1. Mg3 P2 (P-3m1, #164): r2SCAN+D3(BJ) mean atomic volume 18.9 Å^3/atom [experiment: Mg3 P2 (Pn-3m): volume 20.75 Å³/atom (diffraction)]
2. Al2 As6 Ga5 Sb1 (R3m, #160): GFN1-xTB (tight binding) mean atomic volume 24.0 Å^3/atom
3. Sr2LaTaAs4 (C2/m): PBE mean atomic volume 26.7 Å^3/atom
4. ordered Sn0.5Ge0.5O2 (Cmmm, #65): rigid-ion Morse (force field) mean atomic volume 10.6 Å^3/atom
5. RbTi2CP (P4mm): LDA mean atomic volume 21.9 Å^3/atom
6. Cd4 Ni2 Se3 Te3 (Pm, #6): PBE mean atomic volume 28.8 Å^3/atom
7. Ge1 O6 Si1 W1 (P2, #3): CHGNet 0.3.0 (machine-learned potential) (remark: doubtful: it relaxed to a cell whose proportions differ from the given one's by over 8%) mean atomic volume 17.6 Å^3/atom
8. ordered CuS0.5Se0.5 (P3m1, #156): MACE-MPA-0 (machine-learned potential) mean atomic volume 19.6 Å^3/atom
9. O2 Zr1 (C2/m, #12): PBEsol mean atomic volume 14.7 Å^3/atom [experiment: O2 Zr1 (P21/c): volume 11.70 Å³/atom (diffraction)]
10. alpha-CsPbI3 (Pm-3m, #221): SCAN mean atomic volume 50.6 Å^3/atom [experiment: CsPbI3 (Pnma): volume 44.39 Å³/atom (293 K, diffraction)]
11. IrIn (Pm-3m), +2% biaxial strain in the (001) plane: PET-OMat-S (machine-learned potential) mean atomic volume 17.4 Å^3/atom
12. Cd1 Se1 Sn1 Te1 (R3m, #160): PBEsol mean atomic volume 26.6 Å^3/atom
13. Co4 Cu1 (Cm, #8), uniaxially strained by -3% along [100]: SevenNet-0 (machine-learned potential) mean atomic volume 11.0 Å^3/atom
14. N1 W2 (P-31m, #162): PET-OMat-S (machine-learned potential) mean atomic volume 12.5 Å^3/atom
15. Be2 Ge2 Sc1 Ta1 (P-3m1, #164), 4 GPa: PBE mean atomic volume 14.2 Å^3/atom
16. Al3 N4 Y1 (Pmmm, #47): PBEsol mean atomic volume 10.0 Å^3/atom